Calculated properties

Q: What does PET-OMat-S (machine-learned potential) give for Nb2GaC MAX phase (P63/mmc)?
A: The volume is 14.8 Å³ per atom.

Q: What does AM05 give for CsCl-type LiAu (1/1 SL)?
A: The volume is 14.4 Å³ per atom.

Task: estimate the r2SCAN+rVV10 result for Al₂InB₂As₅ (Cm).
Answer: volume 19.6 Å³ per atom

Q: What does PET-OMAD-S (machine-learned potential) give for TiO₂(B) (C2/m) (uniaxial strain ∥ [001]: +1%)?
A: The volume is 11.8 Å³ per atom.
As measured, unstrained TiO2 (P42/mnm) has a volume of 10.39 Å³/atom (300 K, diffraction).